formula	symmetry	system	functional	remark	volume per atom [Å³/atom]	lab value
1T-hafnium disulfide	P-3m1	[1-100] axis strained uniaxially by -1%	MACE-MPA-0+D3(BJ) (machine-learned potential)	-	21.5	-
copper(II) fluoride	Pbca	-	rVV10	not the ground state	11.2	CuF2 (P21/c): volume 11.45 Å³/atom (diffraction)
GaRu	Pnma	-	PBEsol	-	14.5	GaRu (Pm-3m): volume 13.64 Å³/atom (diffraction)
MgZnO2	Pmc21	-	r²SCAN+D3(BJ)	-	11.7	-
Co₂TmC	P6₂22	-	PBE	-	12.3	-
fergusonite lutetium tantalate	C2/c	-	SevenNet-0 (machine-learned potential)	-	12.0	LuTaO4 (P2/c): volume 11.92 Å³/atom (diffraction)
NbTa₃C₄	I4/mmm	[100] axis strained uniaxially by -2.25%	PBEsol	-	10.8	-
AlAgK₂Cl₆	Fm-3m	-	PET-MAD-S 1.6+D3(BJ) (machine-learned potential)	-	24.8	-
Pd₂ThH₂	P6/mmm	-	MS2	-	13.3	-
Ni₄GeSi₃	Pm	(001) biaxial strain, ε = -0.8%	PBE	-	12.5	-
strontium gallium tantalate	I4/m	(001) biaxial strain, ε = +0.5%	PET-OMat-S+D3(BJ) (machine-learned potential)	-	12.5	unstrained Sr2GaTaO6 (I4/m): volume 12.27 Å³/atom (298 K, diffraction)
AsGa₂Al₃N₆	Cm	-	PBEsol	doubtful: the cell's symmetry or starting geometry may have kept it from a lower structure	11.5	-
ZrTiO4	I-4m2	-	LDA	-	12.5	-
BiCuTe₂	R3m	-	PBEsol	-	31.5	-
W₄Se₇Te	Pm	-	PET-OMat-S+D3(BJ) (machine-learned potential)	-	20.6	-
calcium peroxide	I4/mmm	-	PBE	-	12.8	-
SiGe	Pm	[010] axis strained uniaxially by +0.8%	SevenNet-0 (machine-learned potential)	-	22.1	-
Ge₂Ga₂Te₅	P-3m1	-	rev-vdW-DF2	-	27.2	-
SiC	Cm	-	PBE	-	10.6	SiC (R3m): volume 10.33 Å³/atom (diffraction)
2H-tungsten diselenide	P6₃/mmc	under 4 GPa	rev-vdW-DF2	-	19.2	WSe2 (P63/mmc) at ambient pressure: volume 20.15 Å³/atom (diffraction)
AlFeBi₂O₆	R-3	(0001) biaxial strain, ε = -1%	PBE	-	11.8	-
β-lithium antimonide	-	-	SevenNet-0 (machine-learned potential)	-	17.5	volume 17.75 Å³/atom (diffraction)
Pb3ZrTi2O9	P4mm	+1.5% biaxial strain in the (001) plane	PBE	-	14.1	-
lanthanum niobate	Cmmm	-	SevenNet-0 (machine-learned potential)	-	15.3	LaNbO4 (C2/c): volume 13.95 Å³/atom (diffraction)
ZrHfAs₄	Pmn2₁	(100) biaxial strain, ε = -1.5%	revPBE	-	19.5	-
calcium nitride hydride	P-3m1	-	PBEsol	-	15.8	Ca2NH (Fd-3m): volume 16.28 Å³/atom (293 K, diffraction)
PbGeC₂	P-4m2	[110] axis strained uniaxially by -2%	PBE+D3	-	14.9	-
Cr2AlAs	P21	-	PBEsol	-	13.0	-
Hf₂PbSnO₆	Amm2	-	SevenNet-l3i5 (machine-learned potential)	-	14.6	-
TiZrBa₂O₆	P4/mmm	-	LDA	-	13.3	-
2H-tin disulfide	-	-	rev-vdW-DF2	-	23.2	-
Ti3NbC4	P-43m	-1% uniaxial strain along [110]	LDA	-	12.8	-